First-principles data

Crystal	Symmetry	Case	Functional	Remark	Result	measured
orthorhombic ordered Ta$_{0.5}$Nb$_{0.5}$N	Imm2, No. 44	-	RPBE	-	m$_e$* 0.46 mₑ	-
monoclinic ruthenium tetroxide (RuO$_4$)	C2/c, No. 15	+1.6% strain applied along the [001] axis	rev-vdW-DF2	doubtful	directionally averaged hole effective mass (harmonic mean) 4.580 mₑ	-
ordered NbMoS$_{2.5}$Se$_{1.5}$	-	two-dimensional (2D) nanosheet	PW91	-	density of states N(E) averaged over approximately E$_F$ ± 0.2 eV 0.560 states/eV per atom	-
tetragonal ordered Ba$_{0.5}$Sr$_{0.5}$TiO$_3$	P4mm, No. 99	-	r²SCAN+D3(BJ)	-	mean atomic volume 12.3 Å³/atom	-
tetragonal VCr$_2$O$_6$	P4$_2$/mnm, No. 136	-	PBE+U	-	mean atomic volume 10.2 Å³/atom	-
rhombohedral ordered ZnS$_{0.5}$Se$_{0.5}$	R$\bar{3}$m, No. 166	-	r2SCAN	-	mean atomic volume 17.5 Å³/atom	-
WZ gallium arsenide	-	+3.6% strain applied along the [11$\bar{2}$0] axis	LDA	without LO-TO splitting	highest-frequency Γ mode without LO–TO splitting 270 cm-1	GaAs (P63mc): highest zone-centre phonon 267 cm⁻¹ (nanostructure, Raman scattering at room temperature)
tetragonal gallium phosphate (GaPO$_4$)	I$\bar{4}$, No. 82	+1.2% strain applied along the [110] axis	HSE06@PBE	-	theoretical min. direct gap 7.011 eV	unstrained GaPO4 (P3121): band gap 7.1 eV